DFT results

Na2MgCl4(311) surface in Fd-3m, No. 227 by r2SCAN+rVV10 (remark: perhaps lowered by a distortion) → surface energy σ 0.40 J/m2
antimonselite (antimony triselenide) by HSE06+D3 → computed Eg (direct) 0.99 eV, computed SOC-corrected band gap 0.89 eV, density 5.88 g/cm³, energy relative to competing phases 25 meV atom⁻¹ [experiment: smallest direct gap 1.22 eV, band gap 1.2 eV (orthorhombic), density 5.81 g/cm³ (orthorhombic, 298 K)]
Tl2Cd5Te8(100) surface in I-4m2, No. 119 by r2SCAN+rVV10 → surface energy σ 0.35 J/m2
CaFe4B4 in P42/n, No. 86 by a learned potential, on slabs that it relaxed and DFT didn't → weighted surface energy ⟨γ⟩ from the Wulff construction (slabs optimised with an ML potential, not with DFT) 2.48 J/m2, surface area share of the dominant form in the equilibrium morphology (slabs relaxed by ML potential, not DFT) 22 %, Wulff shape flatness (MLIP-relaxed slabs, no DFT relaxation) 1, equilibrium morphology elongation (slabs optimised with an ML potential, not with DFT) 1.36, ECS sphericity from MLFF-relaxed slabs without DFT relaxation 0.95
Ca3SbN in P63/mmc by r²SCAN → modulus of rigidity 44 GPa, Young modulus 103 GPa
Hf2MoAl3 in P63/mmc by r²SCAN → root mean square Fermi velocity 2.37 10⁵ m/s, ħω_p,a 2.24 eV, ħω_p,b 2.24 eV, c-axis plasma frequency 3.12 eV
ordered Hf0.75Ti0.25O2 in P-1, No. 2 by r²SCAN → V/N 11.1 Å³ per atom
calcium sodium phosphate (NaCaPO4) in Pnma, No. 62 by r²SCAN → V/N 13.2 Å³ per atom [experiment: NaCaPO4 (Pna21): volume 12.04 Å³/atom (diffraction)]